Simulation summary

compound	space group	system	experiment	method	result
B2 VRu	Pm-3m	-	-	DFT (PBEsol)	density of states within about 0.2 eV of the Fermi level 1.533 states/eV per atom; mean Fermi velocity 3.140 10⁵ m/s; shear modulus (Hill average) 85.44 GPa; Young's modulus (Hill average) 232.4 GPa; elastic constant C11 356.9 GPa; elastic constant C12 236.8 GPa
W	-	-	shear modulus = 152 GPa (bcc), Young's modulus = 407 GPa (wire), C11 = 523 GPa (cubic, single crystal, 298 K, adiabatic), C12 = 204.37 GPa (cubic, single crystal, 297 K)	DFT (PBEsol)	density of states within about 0.2 eV of the Fermi level 0.440 states/eV per atom; mean Fermi velocity 8.272 10⁵ m/s; shear modulus (Hill average) 161.3 GPa; Young's modulus (Hill average) 415.3 GPa; elastic constant C11 552.0 GPa; elastic constant C12 212.8 GPa
ordered Si0.5Ge0.5	#194	-	-	PW91	density of states within about 0.2 eV of the Fermi level 0.373 states/eV per atom
Ge2MoSi4W2	#12	-	-	DFT (r2SCAN)	density of states within about 0.2 eV of the Fermi level 0.085 states/eV per atom
MoNbSi6Ti	#3	-	-	DFT (r2SCAN)	density of states within about 0.2 eV of the Fermi level 0.308 states/eV per atom
O6RuSr2Ti	#123	under biaxial strain of +3.6% in the (100) plane, other dimensions fixed	-	DFT (r2SCAN)	density of states within about 0.2 eV of the Fermi level 0.138 states/eV per atom; spin polarisation near the Fermi level -83.55 %; largest spin moment on one atom 1.442 μB; energy relative to the unstrained cell 38.76 meV/atom; mean in-plane stress, positive in tension 13.41 GPa
rock-salt TiN	Fm-3m	+1.5% biaxial strain in the (001) plane	-	DFT (PBEsol)	density of states within about 0.2 eV of the Fermi level 0.420 states/eV per atom; mean Fermi velocity 7.069 10⁵ m/s; energy relative to the unstrained cell 8.280 meV/atom; mean in-plane stress, positive in tension 9.680 GPa
CN2Nb4	#139	-	-	DFT (PBE)	density of states within about 0.2 eV of the Fermi level 0.468 states/eV per atom
HgGeSeTe	P4/mmm	on the lattice of HgSnSeTe	-	DFT (r2SCAN)	density of states within about 0.2 eV of the Fermi level 0.304 states/eV per atom; mean Fermi velocity 5.973 10⁵ m/s
ordered Hf0.5Ti0.5N	#187	-	-	rVV10	density of states within about 0.2 eV of the Fermi level 0.283 states/eV per atom
L12 Rh3Ti	-	-	-	DFT (PBE)	density of states within about 0.2 eV of the Fermi level 0.922 states/eV per atom; shear modulus (Hill average) 126.5 GPa; Young's modulus (Hill average) 321.1 GPa; elastic constant C11 341.3 GPa; elastic constant C12 176.8 GPa; elastic constant C44 168.9 GPa
NiPd2Rh	#25	-	-	optB88-vdW	density of states within about 0.2 eV of the Fermi level 1.672 states/eV per atom; mean Fermi velocity 2.308 10⁵ m/s; spin polarisation near the Fermi level -14.81 %; largest spin moment on one atom 0.733 μB
Sn2C3Si3	Cm	+0.75% uniaxial strain along [001]	-	DFT-LDA	density of states within about 0.2 eV of the Fermi level 0.146 states/eV per atom; energy relative to the unstrained cell 0.698 meV/atom; uniaxial stress, positive in tension 1.531 GPa
Hf2N4RuZr	#47	-	-	DFT (PBEsol)	density of states within about 0.2 eV of the Fermi level 0.343 states/eV per atom
1T-S2Ta	-	-	S2Ta (P63/mmc): plasma energy = 2.98 eV (single crystal, in the basal plane, in-plane reflectivity)	PBE+D3(BJ)	density of states within about 0.2 eV of the Fermi level 0.465 states/eV per atom; mean Fermi velocity 5.600 10⁵ m/s; Drude plasma energy (mean over directions) 4.851 eV; Drude plasma energy (in the basal plane) 5.667 eV; Drude plasma energy (along c) 2.523 eV; resistivity times mean free path, ρλ (mean over directions) 12.68 10⁻¹⁶ Ω m²
FeNiO2	#123	-	-	DFT (PBE)	density of states within about 0.2 eV of the Fermi level 1.002 states/eV per atom; mean Fermi velocity 1.221 10⁵ m/s; spin polarisation near the Fermi level -91.78 %; largest spin moment on one atom 3.752 μB